compound  space group  expt.  theory  remark  result
Ta5WCrC5  Cm  -  DFT-r2SCAN  -  largest atomic moment 2.31 μB; magnetisation 0.00 T; size of the spin polarisation at Fermi level 0.00 %; lead of parallel spins over the best other order -5 meV per magnetic atom
rhombohedral Li4FeNb3O12  R3, no. 146  -  DFT-r2SCAN  the magnetic order is undecided  largest atomic moment 2.19 μB; magnetisation 0.17 T; lead of parallel spins over the best other order 0.0 meV per magnetic atom
orthorhombic Co3As  Cmcm, no. 63  -  DFT-r2SCAN  the magnetic order is undecided  largest atomic moment 1.72 μB; magnetisation 0.00 T; size of the spin polarisation at Fermi level 0.00 %; lead of parallel spins over the best other order -1 meV per magnetic atom
trigonal GdZr2N3  P-3m1, no. 164  -  DFT-r2SCAN  -  largest atomic moment 6.90 μB; magnetisation 0.00 T; size of the spin polarisation at Fermi level 0.00 %; lead of parallel spins over the best other order -4 meV per magnetic atom
NbMn2Co4Sb4  P4/mmm  -  DFT-r2SCAN  -  largest atomic moment 4.00 μB; magnetisation 0.63 T; size of the spin polarisation at Fermi level 27 %; lead of parallel spins over the best other order 30 meV per magnetic atom
triclinic HgAu7TcSb7F48  P-1, no. 2  -  r2SCAN+rVV10  the magnetic order is undecided  largest atomic moment 1.67 μB; magnetisation 0.04 T; lead of parallel spins over the best other order 0.0 meV per magnetic atom
orthorhombic Sc3CoPt2  Cmmm, no. 65  -  DFT-r2SCAN  -  largest atomic moment 1.57 μB; magnetisation 0.12 T; size of the spin polarisation at Fermi level 34 %; lead of parallel spins over the best other order 22 meV per magnetic atom
Lu7NiPt16Cu8  I4/mmm  -  DFT-r2SCAN  -  largest atomic moment 1.22 μB; magnetisation 0.00 T; size of the spin polarisation at Fermi level 0.00 %; lead of parallel spins over the best other order -13.3 meV per magnetic atom
monoclinic Zr11C8  P2/m, no. 10  -  DFT-r2SCAN  the magnetic order is undecided  largest atomic moment 0.08 μB; magnetisation 0.04 T; size of the spin polarisation at Fermi level 13 %
tetragonal CaGd2Mg2Si3O12  I4_1/acd, no. 142  -  DFT-r2SCAN  the magnetic order is undecided  largest atomic moment 6.87 μB; magnetisation 0.00 T; lead of parallel spins over the best other order 0.0 meV per magnetic atom
cubic Mo5O12  P2_13, no. 198  -  r2SCAN+U  -  largest atomic moment 1.65 μB; magnetisation 0.00 T; lead of parallel spins over the best other order -15 meV per magnetic atom
trigonal V4Cr2Tc3  P-3m1, no. 164  -  DFT-r2SCAN  -  largest atomic moment 2.02 μB; magnetisation 0.00 T; size of the spin polarisation at Fermi level 0.00 %; lead of parallel spins over the best other order -38.2 meV per magnetic atom
UCo2Ni3  R3m  -  DFT-r2SCAN  -  largest atomic moment 1.84 μB; magnetisation 0.31 T; size of the spin polarisation at Fermi level 69 %
monoclinic RbSr3Cu11FeO16  Cm, no. 8  -  DFT-HSE06  -  largest atomic moment 2.56 μB; magnetisation 0.15 T; lead of parallel spins over the best other order 5 meV per magnetic atom
cubic MnCo2Zn  Fm-3m, no. 225  -  DFT-r2SCAN  -  largest atomic moment 3.22 μB; magnetisation 0.00 T; size of the spin polarisation at Fermi level 0.00 %; lead of parallel spins over the best other order -15.6 meV per magnetic atom
trigonal CsBa6HfRu4O18  P-3m1, no. 164  -  r2SCAN+rVV10  the magnetic order is undecided  largest atomic moment 1.29 μB; magnetisation 0.02 T; size of the spin polarisation at Fermi level 100 %; lead of parallel spins over the best other order -124 meV per magnetic atom
orthorhombic MgCr2Pt9  Cmmm, no. 65  -  DFT-r2SCAN  -  largest atomic moment 3.11 μB; magnetisation 0.00 T; size of the spin polarisation at Fermi level 0.00 %; lead of parallel spins over the best other order -18 meV per magnetic atom
triclinic Sr16AuZr7O32  P-1, no. 2  -  r2SCAN0  the magnetic order is undecided  largest atomic moment 0.42 μB; magnetisation 0.01 T
2H-TaS2  P63/mmc  -  r2SCAN+D4  the magnetic order is undecided  largest atomic moment 0.32 μB; magnetisation 0.14 T; size of the spin polarisation at Fermi level 53 %; lead of parallel spins over the best other order 2 meV per magnetic atom
hexagonal LaCo3Ni2  P6/mmm, no. 191  -  DFT-r2SCAN  the magnetic order is undecided  largest atomic moment 1.80 μB; magnetisation 0.69 T; size of the spin polarisation at Fermi level 65 %; lead of parallel spins over the best other order 1 meV per magnetic atom
orthorhombic Mo4CoIr3  Pmm2, no. 25  -  DFT-r2SCAN  -  largest atomic moment 1.18 μB; magnetisation 0.00 T; size of the spin polarisation at Fermi level 0.00 %; lead of parallel spins over the best other order -12 meV per magnetic atom
monoclinic Bi4Fe8O19  P2/m, no. 10  -  r2SCAN+U  -  largest atomic moment 3.92 μB; magnetisation 0.00 T; lead of parallel spins over the best other order -166 meV per magnetic atom
cubic Ni7Si  Fm-3m, no. 225  -  DFT-PBEsol  -  largest atomic moment 0.54 μB; magnetisation 0.34 T; size of the spin polarisation at Fermi level 73 %; lead of parallel spins over the best other order 10 meV per magnetic atom
triclinic PtV5F24  P-1, no. 2  -  r2SCAN+rVV10  the magnetic order is undecided  largest atomic moment 0.74 μB; magnetisation 0.03 T; lead of parallel spins over the best other order -5 meV per magnetic atom
tetragonal TiAuHg2  P4/nmm, no. 129  -  DFT-r2SCAN  the magnetic order is undecided  largest atomic moment 0.42 μB; magnetisation 0.00 T; size of the spin polarisation at Fermi level 0.00 %; lead of parallel spins over the best other order -3 meV per magnetic atom
ThMnB2  Pnma  -  DFT-r2SCAN  -  largest atomic moment 2.60 μB; magnetisation 0.00 T; size of the spin polarisation at Fermi level 0.00 %; lead of parallel spins over the best other order -116 meV per magnetic atom
VCo2  P42/mnm  -  DFT-r2SCAN  -  largest atomic moment 1.74 μB; magnetisation 0.73 T; size of the spin polarisation at Fermi level 36 %; lead of parallel spins over the best other order 12 meV per magnetic atom
hexagonal BaFe2Al9  P6/mmm, no. 191  -  DFT-r2SCAN  -  largest atomic moment 1.19 μB; magnetisation 0.00 T; size of the spin polarisation at Fermi level 0.00 %; lead of parallel spins over the best other order -29 meV per magnetic atom
monoclinic OsSbO4  C2/c, no. 15  -  DFT-r2SCAN  -  largest atomic moment 0.96 μB; magnetisation 0.00 T; lead of parallel spins over the best other order -116 meV per magnetic atom
monoclinic FeB3  P2_1/m, no. 11  -  DFT-r2SCAN  -  largest atomic moment 0.74 μB; magnetisation 0.00 T; size of the spin polarisation at Fermi level 0.00 %; lead of parallel spins over the best other order -21 meV per magnetic atom
Ca3Ru2O7  Cmc21  ordered moment 1.95 μB (orthorhombic bilayer Ruddlesden-Popper, single crystal, for Ru, vibrating sample magnetometry)  DFT-r2SCAN  the magnetic order is undecided  largest atomic moment 1.13 μB; magnetisation 0.32 T; size of the spin polarisation at Fermi level 100 %; lead of parallel spins over the best other order 0.0 meV per magnetic atom
triclinic SrLa7Cr4Ru4O24  P1, no. 1  -  DFT-r2SCAN  -  largest atomic moment 2.30 μB; magnetisation 0.17 T; size of the spin polarisation at Fermi level 100 %; lead of parallel spins over the best other order -42 meV per magnetic atom